- MnNa2O6Te in R3, antiferromagnetic order between adjacent (0001) planes: r²SCAN total magnetic moment per atom 0.00 μ_B/atom
- Al2CoDy in Cmcm: r²SCAN electronic density of states near the Fermi level (within about 0.2 eV) 0.945 states/eV per atom, spin polarisation near the Fermi level -32.91 %, maximum local spin moment 4.884 μB
- AsGe2Mg2P3 in Pm: r²SCAN shortest bond length from Ge to its first coordination sphere 2.223 Å, longest Ge bond length in the first coordination shell 2.581 Å
- Co4Ga3Pb in P4/mmm: GGA-PBEsol D_calc 10.52 g cm⁻³, average distance from each atom to its closest neighbor 2.506 Å, unit-cell edge length a 2.925 Å, lattice parameter c 12.03 Å, mean Pb-site bond distance (CN = 8) 2.825 Å
- AsNiO2 in P1, moments aligned ferromagnetically: AM05 (remark: doubtful: it includes the strain energy of another functional's geometry) formation enthalpy -0.58 eV atom⁻¹
- AuSiY in P63/mmc: PET-OMat-S (machine-learned potential) atomic volume 20.7 Å3/atom; vs expt.: AuSiY (P63mc): volume = 20.03 Å³/atom (diffraction)
- CuNi2Sc3 in P-3m1, -2.4% biaxial strain parallel to (0001): GGA-PBEsol electronic density of states near the Fermi level (within about 0.4 eV) 0.702 states/eV per atom, energy relative to the unstrained structure 10.91 meV/atom, ⟨σ∥⟩ (tension positive) -4.851 GPa
- InN5Sc2Y2 in C2: GGA-PBEsol atomic volume 12.7 Å3/atom
- Si2Zr in P6222: r2SCAN+SOC formation enthalpy -0.50 eV atom⁻¹; vs expt.: Si2Zr (orthorhombic, Cmcm): formation enthalpy = -159.5 kJ/mol
- Ni2Cu3Au3 in P2/m, on the lattice of Pt2Cu3Au3: r²SCAN total magnetic moment per atom 0.19 μ_B/atom
- CaMgPH in R-3m: MACE-MPA-0+D3(BJ) (machine-learned potential) bulk modulus B 53 GPa
- HfS2Se2W in P3m1: LAK calculated Eg 0.00 eV
- Ag2GeSn3Te6 in C2/m: PET-OMAD-S (machine-learned potential) (remark: without LO-TO splitting) maximum zone-center phonon frequency (no LO-TO splitting) 142 1/cm
- HfNi3P4PdTi2 in Pm, +1% biaxial strain parallel to (001): r²SCAN atomic volume 14.3 Å3/atom
- BaCe4Y4 in I4/mmm: HSE calculated Eg 0.00 eV
- D019 Co3W: MS-PBEl electronic density of states near the Fermi level (within about 0.2 eV) 0.636 states/eV per atom, spin polarisation near the Fermi level 11.46 %, maximum local spin moment 0.504 μB
- C6Cl4O2 in P21/c: HLE16 (remark: doubtful) CBM effective mass 4.63 m0
- Ba2F6Zn in I4/mmm: GGA-PBEsol atomic volume 14.8 Å3/atom
- MgHg4SeTe4 in Imm2: HSE formation enthalpy -0.46 eV atom⁻¹
- LuScO3 in R3c: HSE (remark: doubtful: two programs disagree under PBEsol) CBM effective mass 0.66 m0
- MoS2Te2V in R3m, with the lattice vectors of WMoS2Te2: HSE06+D3(BJ) total magnetic moment per atom 0.17 μ_B/atom
- Co7FeSnTa3 in R3m, external pressure of 12 GPa: GGA-PBEsol unit-cell edge length a 4.670 Å, lattice parameter c 22.64 Å, D_calc 13.16 g cm⁻³, average distance from each atom to its closest neighbor 2.431 Å, shortest bond length from Sn to its first coordination sphere 2.725 Å, longest Sn bond length in the first coordination shell 2.869 Å
- Pb2CdS2Se in Imm2: GGA-PBEsol (remark: without LO-TO splitting) maximum zone-center phonon frequency (no LO-TO splitting) 228 1/cm
- AgAuCuIn in Pmm2: GGA-PBEsol formation enthalpy -0.05 eV atom⁻¹
- BiInOS2 in P4/nmm: rev-vdW-DF2 direction-averaged hole mass mh (harmonic mean) 0.915 m0
- BiO6Pb2Ta in C2/m: GGA-PBEsol unit-cell edge length a 10.08 Å, b-axis lattice constant 5.872 Å, lattice parameter c 6.089 Å, D_calc 10.05 g cm⁻³, average distance from each atom to its closest neighbor 2.130 Å, β angle of the conventional unit cell 124.4 degrees
- ordered Ga0.2Al0.8N in I4/m: r²SCAN formation enthalpy -1.24 eV atom⁻¹
- Ga2SeTe2 in R-3m: rVV10 formation enthalpy -0.20 eV atom⁻¹
- NiPS3 in C2/m, +1% uniaxial strain along [100]: r2SCAN+rVV10 total magnetic moment per atom 0.00 μ_B/atom
- F6MnTi in Fm-3m, -1% biaxial strain parallel to (111): GGA-PBEsol (remark: doubtful) CBM effective mass 2.49 m0
- Bi2NaNbSe6 in C2/m: GGA-PBEsol atomic volume 27.8 Å3/atom
- InNb3Ru4 in R-3m: optB86b-vdW (remark: doubtful: it includes the strain energy of another functional's geometry) formation enthalpy -0.23 eV atom⁻¹